Calculated properties

According to DFT (PBE), Sn2FeMn5 [Amm2, orthorhombic] ((010) biaxial strain, ε = -2.4%) has a magnetic moment per atom of 1.25 μ_B/atom.

At the DFT (PBE) level, GaSe [P63/mmc] (+1% biaxial strain in the (11-20) plane) shows an electronic density of states near the Fermi level (within about 0.2 eV) of 0.304 states/eV per atom, an E(ε) − E(0) of 1.460 meV/atom and an average in-plane stress (σxx + σyy)/2 (tensile > 0) of 1.213 GPa.

According to PBE+D3(BJ), ZnBe3O4 [I-42m, tetragonal] has a cell volume per atom of 8.0 Å³ per atom.

At the DFT (PBEsol) level, B2 FeTi ((001) biaxial strain, ε = +3.6%) shows a wavenumber of the lowest-lying optical phonon at the Brillouin zone centre (negative if imaginary) of 218.9 cm^-1.

According to HSE06@PBE, ordered Ga0.5Al0.5Sb [R3m, rhombohedral] ((0001) biaxial strain, ε = +1%) has a theoretical Eg^dir of 0.630 eV.

At the SevenNet-l3i5 (machine-learned potential) level, marcasite-type RuAs2 (uniaxial [010] strain of -1.5%) (remark: without LO-TO splitting) shows a highest-frequency Γ mode without LO–TO splitting of 294 cm^-1.

According to RPBE, In2Al3P3As2 [R3m] (+1.6% biaxial strain in the (0001) plane) has a cell volume per atom of 25.5 Å³ per atom.

According to DFT (LDA), ZrTaN2 [P4/mmm] has an electronic density of states near the Fermi level (within about 0.2 eV) of 0.393 states/eV per atom.

According to GW (G0W0@PBE), SnZrHf2O8 [Pmm2, orthorhombic] has a theoretical band gap Eg of 3.89 eV.

According to DFT (LDA), Ti2CO [R-3m, rhombohedral] ((11-20) biaxial strain, ε = +1%) has an electronic density of states near the Fermi level (within about 0.2 eV) of 0.422 states/eV per atom.

At the PET-OMAD-S+D3(BJ) (machine-learned potential) level, InGa3Se3S [P3m1] (+1% biaxial strain in the (0001) plane) shows an E(ε) − E(0) of 1.572 meV/atom and an average in-plane stress (σxx + σyy)/2 (tensile > 0) of 1.083 GPa.

According to PET-OMAD-S (machine-learned potential), MgCdZnO3 [P3m1] (+3% uniaxial strain along [0001]) (remark: without LO-TO splitting) has a highest-frequency Γ mode without LO–TO splitting of 569 cm^-1.

At the DFT (PBEsol) level, NbSr2NaS6 [Fm-3m, cubic] shows a cell volume per atom of 23.4 Å³ per atom.

At the AM05 level, HfNiO3 [R-3, rhombohedral] (remark: doubtful: it includes the strain energy of another functional's geometry) shows a formation energy of -2.24 eV per atom.

According to LDA (VWN), SnZrCa2O6 [P4/mmm, tetragonal] (in the unit cell of Pb2ZrSnO6) has a theoretical Eg^dir of 2.507 eV.

At the DFT (r2SCAN) level, Al2Ni [Immm, orthorhombic] ((001) biaxial strain, ε = -2.4%) shows a wavenumber of the lowest-lying optical phonon at the Brillouin zone centre (negative if imaginary) of 214.1 cm^-1.

At the DFT (PBE) level, α-PbO2-type SnO2 [Pbcn] shows a D_calc of 6.742 g cm⁻³, an average nearest-neighbor distance ⟨dNN⟩ of 2.066 Å, a lattice parameter a of 4.794 Å, a unit-cell edge length b of 5.830 Å, a c lattice constant of 5.312 Å and a mean Sn-site bond distance (CN = 6) of 2.098 Å. As measured, SnO2 (Pbcn) has a = 4.714, b = 5.727, c = 5.214 Å (powder, X-ray diffraction, on the paper's own axes). As measured, SnO2 (cassiterite, P42/mnm) has a density of 7 g/cm³ (synthetic).

At the DFT (PBEsol) level, MoFeSi2 [P21, monoclinic] ((001) biaxial strain, ε = -1%) shows a magnetic moment per atom of 0.00 μ_B/atom.

At the DFT (PBE) level, Fe4GeSi3 [R3] shows a cell volume per atom of 11.4 Å³ per atom.

At the PBE0@PBE level, BaAlGaO3F2 [P-62c] shows a theoretical band gap Eg of 6.83 eV.

At the PET-OMat-S (machine-learned potential) level, AlGe2TaO6 [Fm-3m, cubic] (under 2 GPa) shows a cell volume per atom of 11.4 Å³ per atom.

According to LAK, body-centered tetragonal Sn [I4/mmm, tetragonal] ((110) biaxial strain, ε = -1.2%) (remark: doubtful) has an E(ε) − E(0) of 0.477 meV/atom.

At the DFT (r2SCAN) level, LaSc2RuO6 [R3] (+2.25% shear strain between [0001] and [1-100]) shows a highest spin magnetic moment among all atomic sites of 0.630 Bohr magnetons.

According to DFT (PBE), NiCdS2 [Fd-3m, cubic] (remark: doubtful: it includes the strain energy of another functional's geometry) has a formation energy of -0.23 eV per atom.

At the PBE+U level, MnKGeO4 [P21, monoclinic] shows a highest spin magnetic moment among all atomic sites of 3.780 Bohr magnetons.

According to B3LYP+D3(BJ)-ATM, ordered GaAs0.6Sb0.4 [R3m, rhombohedral] has a theoretical band gap Eg of 0.00 eV. Experimentally, GaAs0.6Sb0.4 (alloy, F-43m) has a band gap of 0.95 eV (298 K, E0 transition; flash-evaporated films and bulk samples, optical measurement).

According to PET-OMat-S (machine-learned potential), Al5GaInAs7 [Cm, monoclinic] (uniaxial [010] strain of +2%) has a cell volume per atom of 24.6 Å³ per atom.

According to rev-vdW-DF2, Sc2Ge3Te6 [R3m, rhombohedral] ((0001) biaxial strain, ε = +2%) has a theoretical band gap Eg of 0.00 eV.

According to PET-OMat-S (machine-learned potential), Hf3P4 [I-43d] has a formation energy of -1.00 eV per atom.

At the PET-MAD-S 1.6 (machine-learned potential) level, Ni2Na2CS [P4mm, tetragonal] ((001) biaxial strain, ε = -1%) (remark: doubtful: it relaxed to a cell whose proportions differ from the given one's by over 8%) shows a cell volume per atom of 18.0 Å³ per atom.

According to hybrid DFT (HSE06), a two-dimensional crystal of InS (+1.6% in-plane biaxial strain) has a theoretical Eg^dir of 2.708 eV.

According to DFT (PBE), CeOTe [P3m1, trigonal] ((11-20) biaxial strain, ε = +0.8%) has a cell volume per atom of 25.7 Å³ per atom.